Task: estimate the r²SCAN+rVV10 result for CsHf2P3 in P-3m1.
Answer: magnetic moment 0.0 μB/atom

Q: What does r2SCAN meta-GGA give for Ta12VO33 in C2?
A: The volume is 14 Å³/atom.

Q: What does DFT (PBEsol) give for SrTi2N3 in Immm?
A: The formation energy is -1.6 eV/atom.

Q: What does r²SCAN+rVV10 give for Ta17S2 in I4/mmm?
A: The formation energy is -0.2 eV/atom.

Task: estimate the DD-RSH-CAM result for KPb5ScO12 in C2/m.
Answer: theoretical band gap by DD-RSH-CAM 2.86 eV

Q: What does r2SCAN meta-GGA give for NdTa26C27 in Fm-3m?
A: The volume is 11 Å³/atom.

Task: estimate the r2SCAN meta-GGA result for BiW2O6 in C2/c.
Answer: volume 13 Å³/atom

Q: What does r2SCAN meta-GGA give for Ti6Sn2O(0001) surface in P-3m1?
A: The work function is 4.2 eV.

Task: estimate the r2SCAN meta-GGA result for Ac3Si6N11 in Pmmn.
Answer: magnetic moment 0.0 μB/atom

Task: estimate the r2SCAN meta-GGA result for Gd7HfV7SiO32(010) surface in Cm.
Answer: surface energy 0.7 J/m2

Task: estimate the r2SCAN meta-GGA result for Ca2Pd3Ag14(01-11) surface in R-3m.
Answer: surface energy 1.0 J/m2

Task: estimate the r²SCAN+rVV10 result for NiRhBi4(010) surface in P21/c (NM calculation).
Answer: work function 4.3 eV

Q: What does HSE06 hybrid DFT give for Ba2Sr2Ca2H7Cl4F in Pccm?
A: The theoretical band gap with spin-orbit coupling is 2.78 eV.

Task: estimate the r2SCAN meta-GGA result for Mn9Al in P4/nmm.
Answer: bulk modulus 73 GPa

Task: estimate the G₀W₀@r²SCAN (with r²SCAN's spin-orbit coupling added) result for Tl3InSn3O12 in P-1.
Answer: theoretical least direct gap by G0W0 with spin-orbit coupling 1.57 eV and theoretical excess of the least direct gap over the band gap by G0W0 with spin-orbit coupling 0.00 eV

Task: estimate the r2SCAN meta-GGA result for Ba2Nb2O5N in I4/mmm.
Answer: theoretical band gap 0.0 eV

Q: What does r2SCAN meta-GGA give for Zr5Te4 in I4/m?
A: The shear modulus is 35 GPa and the Young's modulus is 90 GPa.

Task: estimate the r2SCAN meta-GGA result for HfNb4C3NH(010) surface in Cm.
Answer: surface energy 1.8 J/m2

Q: What does HSE06 (on a learned potential's structures, which DFT didn't relax again where its forces were small, with any size correction from that potential's own relaxations, and in HSE06's lattice) give for Al4V2O9 in P-3c1 (remark: here with no correction for the supercell's size)?
A: The migration barrier for O by vacancies along the easiest path, by HSE06 is 1.13 eV.

Task: estimate the r²SCAN+U, at the ground state's structure result for Cs2BaSrI6 in P21/c.
Answer: estimated depth of Ce³⁺'s 5d level below the conduction band 2.10 eV

Task: estimate the r2SCAN meta-GGA result for Y3NiSb3 in P4/nmm.
Answer: density 6.27 g/cm³, cohesive energy 4.70 eV/atom and states at Fermi level 0.203 per eV per atom

Task: estimate the r2SCAN meta-GGA result for RbGeB3O7 in Pna21.
Answer: volume 13 Å³/atom
As measured, it has a volume of 12.83 Å³/atom (293 K, diffraction).

Q: What does HSE06 hybrid DFT give for CuZnGeO4 in P4122?
A: The theoretical least direct gap is 3.47 eV, the density is 6.07 g/cm³ and the energy above competing phases is 24 meV/atom.

Task: estimate the the study of a defect (r²SCAN+rVV10, against HSE06's band edges, with one trapped carrier's self-interaction removed) result for Al on Sn's site in Zn3SnPN5 in P21.
Answer: defect's formation energy in mid-gap, under the growth that favours it 0.45 eV